{"formula": "SnO2", "sg": "P3121, trigonal", "case": "+0.5% (10-10) biaxial strain", "xc": "PBE0", "computed smallest direct gap [eV]": 4.172, "experimental value": "unstrained SnO2 (P42/mnm): band gap = 3.47 eV (298 K)"}
{"formula": "Ga2AlAs3", "sg": "Imm2, orthorhombic", "case": "+2% biaxial strain parallel to (001), zero out-of-plane strain", "xc": "GLLB-SC", "computed smallest direct gap [eV]": 1.268}
{"formula": "GaAl2As3", "sg": "I-4m2, tetragonal", "xc": "HSE06@PBE", "computed smallest direct gap [eV]": 2.006}
{"formula": "BaPbZr2O6", "sg": "Amm2", "xc": "PBE0@PBE", "computed smallest direct gap [eV]": 5.871}
{"formula": "GeSi3O8", "sg": "P-4", "case": "+0.5% biaxial strain in the (001) plane", "xc": "r²SCAN", "computed smallest direct gap [eV]": 5.910}
{"formula": "Na2S", "sg": "P63/mmc, hexagonal", "xc": "GW (G0W0 from LDA)", "computed smallest direct gap [eV]": 3.227}
{"formula": "Tl3AsSe3", "sg": "R3m, rhombohedral", "xc": "LDA", "remark": "doubtful: the gap is so narrow that the bands may be crossed or inverted", "computed smallest direct gap [eV]": 0.052, "experimental value": "band gap = 1.3 eV"}
{"formula": "CsHgBr3", "sg": "P63/mmc, hexagonal", "xc": "PBE", "computed smallest direct gap [eV]": 1.665, "experimental value": "CsHgBr3 (trigonal noncentrosymmetric, P32): band gap = 3.0 eV (powder, UV-vis diffuse reflectance)"}
{"formula": "Bi2InSbTe6", "case": "two-dimensional structure", "xc": "MS2", "computed smallest direct gap [eV]": 0.946}
{"formula": "BaCaTi2O6", "sg": "Cm, monoclinic", "case": "using the BaSrTi2O6 cell parameters", "xc": "WC", "computed smallest direct gap [eV]": 2.504}
{"formula": "Zr2GeSiO8", "sg": "I-4", "xc": "GW (G0W0 from PBE)", "computed smallest direct gap [eV]": 5.992}
{"formula": "CaZn2S2Se", "sg": "Imm2, orthorhombic", "xc": "HSE06@PBE", "computed smallest direct gap [eV]": 2.881}
{"formula": "SnCdO2", "sg": "P4mm, tetragonal", "case": "using the SnZnO2 cell parameters", "xc": "HSE06@PBE", "computed smallest direct gap [eV]": 1.538}
{"formula": "CuNbO3", "sg": "R3c, rhombohedral", "xc": "PBEsol", "computed smallest direct gap [eV]": 0.586, "experimental value": "CuNbO3 (C2/m): smallest direct gap = 2.09 eV (powder, diffuse reflectance)"}
{"formula": "cubic CsPbI3", "case": "under 0.5 GPa", "xc": "HSE06@PBE", "computed smallest direct gap [eV]": 1.634}
{"formula": "LiF2H", "sg": "R-3m", "case": "+2% biaxial strain in the (0001) plane", "xc": "PBEsol", "computed smallest direct gap [eV]": 8.000}